Simulation summary

## alpha-lithium nitride, -2% (0001) biaxial strain
DFT-r2SCAN results
cell parameter a: 3.537 Å
c lattice constant: 3.863 Å
ρ: 1.382 g/cm^3
⟨dNN⟩: 1.987 Å
shortest bond length from Li to its first coordination sphere: 1.931 Å
longest Li–neighbour distance in the first coordination sphere: 2.042 Å
observed: unstrained Li3N (P6/mmm): density = 1.27 g/cm³; unstrained Li3N (hexagonal, P6/mmm): a = 3.658 Å

## Cs2SrF4 (space group #139)
DFT-r2SCAN results
cell parameter a: 4.739 Å
c lattice constant: 14.95 Å
ρ: 4.249 g/cm^3
⟨dNN⟩: 2.519 Å

## tin dioxide (space group #1)
DFT-PBEsol results
cell parameter a: 5.737 Å
unit-cell edge length b: 8.255 Å
c lattice constant: 8.278 Å
ρ: 3.110 g/cm^3
⟨dNN⟩: 1.947 Å
d_min(Sn–any atom): 1.938 Å
observed: SnO2 (P42/mnm): density = 6.95 g/cm³ (298 K)

## TiAlB4 (space group P6/mmm), +1.5% biaxial strain in the (11-20) plane
DFT-r2SCAN results
cell parameter a: 3.034 Å
c lattice constant: 13.26 Å
ρ: 3.744 g/cm^3
⟨dNN⟩: 1.948 Å
shortest bond length from B to its first coordination sphere: 1.737 Å
longest B–neighbour distance in the first coordination sphere: 1.757 Å

## bismuth telluride (space group #166), at a pressure of 2 GPa
DFT-r2SCAN results
cell parameter a: 4.381 Å
c lattice constant: 29.16 Å
ρ: 8.233 g/cm^3
⟨dNN⟩: 3.122 Å
observed: Bi2Te3 (hexagonal, R-3m) at ambient pressure: density = 7.859 g/cm³ (298 K); Bi2Te3 (tetradymite, R-3m) at ambient pressure: a = 4.38, c = 30.45 Å (298 K)

## Hf3ZrO8 (space group #6)
DFT-HSE06 results
cell parameter a: 5.515 Å
unit-cell edge length b: 3.307 Å
c lattice constant: 6.444 Å
ρ: 10.66 g/cm^3
⟨dNN⟩: 2.126 Å

## BaSr4SnS6 (space group #12)
DFT-r2SCAN results
cell parameter a: 7.446 Å
unit-cell edge length b: 12.94 Å
c lattice constant: 7.442 Å
ρ: 3.925 g/cm^3
⟨dNN⟩: 2.990 Å
∠(a, c) of the conventional cell: 109.5 °

## Ta4VB6 (space group #65)
DFT-r2SCAN results
cell parameter a: 3.114 Å
unit-cell edge length b: 22.50 Å
c lattice constant: 3.255 Å
ρ: 12.23 g/cm^3
⟨dNN⟩: 2.056 Å

## RhTeCl (space group #12)
r2SCAN+rVV10 results
cell parameter a: 13.03 Å
unit-cell edge length b: 3.667 Å
c lattice constant: 6.661 Å
ρ: 6.325 g/cm^3
⟨dNN⟩: 2.533 Å
∠(a, c) of the conventional cell: 118.6 °
observed: b = 3.64 Å (X-ray diffraction, on the paper's own axes)

## C6N6O3 (space group #4), +0.75% (001) biaxial strain
r2SCAN+D3(BJ) results
cell parameter a: 5.968 Å
unit-cell edge length b: 7.565 Å
c lattice constant: 9.035 Å
ρ: 1.746 g/cm^3
⟨dNN⟩: 1.257 Å
shortest bond length from O to its first coordination sphere: 1.192 Å
observed: C6N6O3 (P21): a = 6.093, b = 7.504, c = 9.297 Å (293 K, on the paper's own axes)

## Mg2SbPO6 (space group #63)
DFT-r2SCAN results
cell parameter a: 7.782 Å
unit-cell edge length b: 11.90 Å
c lattice constant: 5.215 Å
ρ: 4.087 g/cm^3
⟨dNN⟩: 1.777 Å

## TiVMn2S8 (space group #2), P-1-ordered, unlike-pair fraction 67%
r2SCAN+rVV10 results
cell parameter a: 6.542 Å
unit-cell edge length b: 6.578 Å
c lattice constant: 6.694 Å
ρ: 3.515 g/cm^3
⟨dNN⟩: 2.354 Å

## Pb3SSe2 (space group #164)
DFT-r2SCAN results
cell parameter a: 4.321 Å
c lattice constant: 10.58 Å
ρ: 7.878 g/cm^3
⟨dNN⟩: 3.043 Å
shortest bond length from S to its first coordination sphere: 3.006 Å
longest S–neighbour distance in the first coordination sphere: 3.006 Å

## Cr2W5 (space group #12), +1.2% (010) biaxial strain
DFT-r2SCAN results
cell parameter a: 9.864 Å
unit-cell edge length b: 3.067 Å
c lattice constant: 6.999 Å
ρ: 16.22 g/cm^3
⟨dNN⟩: 2.662 Å
shortest bond length from W to its first coordination sphere: 2.647 Å

## Ru3PtNiAl5 (space group #99)
DFT-r2SCAN results
cell parameter a: 3.004 Å
c lattice constant: 14.60 Å
ρ: 8.724 g/cm^3
⟨dNN⟩: 2.553 Å
shortest bond length from Pt to its first coordination sphere: 2.663 Å
longest Pt–neighbour distance in the first coordination sphere: 3.004 Å

## orthorhombic tin monosulfide (space group #62), +1.6% (001) biaxial strain
DFT-r2SCAN results
cell parameter a: 11.57 Å
unit-cell edge length b: 4.022 Å
c lattice constant: 4.443 Å
ρ: 4.844 g/cm^3
⟨dNN⟩: 2.623 Å
shortest bond length from Sn to its first coordination sphere: 2.623 Å
observed: SnS (Pnma): a = 11.201, b = 3.988, c = 4.332 Å (powder XRD, on the paper's own axes); unstrained SnS (orthorhombic, Pnma): density = 5.08 g/cm³

## LaMoN3 (space group #11), +1% (001) biaxial strain
DFT-HSE06 results
cell parameter a: 5.843 Å
unit-cell edge length b: 3.914 Å
c lattice constant: 7.809 Å
ρ: 5.464 g/cm^3
⟨dNN⟩: 1.970 Å
shortest bond length from La to its first coordination sphere: 2.440 Å

## WC-type molybdenum monocarbide
DFT-r2SCAN results
cell parameter a: 2.911 Å
c lattice constant: 2.818 Å
ρ: 8.671 g/cm^3
⟨dNN⟩: 2.193 Å
shortest bond length from C to its first coordination sphere: 2.193 Å
longest C–neighbour distance in the first coordination sphere: 2.193 Å
observed: a = 2.898, c = 2.809 Å (γ, x-ray diffraction), density = 8.7 g/cm³ (γ, hexagonal)

## VSe2 (space group P-3m1), spins alternating (0001) planes
rev-vdW-DF2 results
cell parameter a: 3.325 Å
c lattice constant: 6.152 Å
ρ: 5.887 g/cm^3
⟨dNN⟩: 2.482 Å
observed: VSe2 (octahedral, P-3m1): a = 3.352, c = 6.104 Å (metal-rich sample)

## ScInPbCl6 (space group #149), +0.5% axial strain in the [0001] direction
DFT-HSE06 results
cell parameter a: 7.120 Å
c lattice constant: 6.799 Å
ρ: 3.225 g/cm^3
⟨dNN⟩: 2.632 Å
shortest bond length from Sc to its first coordination sphere: 2.505 Å
longest Sc–neighbour distance in the first coordination sphere: 2.505 Å

## NpGa3 (space group #123), +2.25% axial strain in the [110] direction
DFT-PBEsol results
remark: not the ground state
cell parameter a: 4.223 Å
c lattice constant: 4.184 Å
ρ: 9.934 g/cm^3
⟨dNN⟩: 2.948 Å
shortest bond length from Np to its first coordination sphere: 2.948 Å
longest Np–neighbour distance in the first coordination sphere: 3.023 Å

## sodium monouranate (space group #65)
DFT-r2SCAN results
cell parameter a: 6.681 Å
unit-cell edge length b: 9.694 Å
c lattice constant: 3.491 Å
ρ: 5.111 g/cm^3
⟨dNN⟩: 2.151 Å
observed: density = 5.71 g/cm³ (orthorhombic)

## WNb6 (space group #139)
DFT-r2SCAN results
cell parameter a: 3.271 Å
c lattice constant: 23.06 Å
ρ: 9.981 g/cm^3
⟨dNN⟩: 2.828 Å

## ZrSn2PtSe8 (space group #10), at a pressure of 4 GPa
HSE06+D3 results
cell parameter a: 5.779 Å
unit-cell edge length b: 7.317 Å
c lattice constant: 6.486 Å
ρ: 6.996 g/cm^3
⟨dNN⟩: 2.568 Å
shortest bond length from Se to its first coordination sphere: 2.480 Å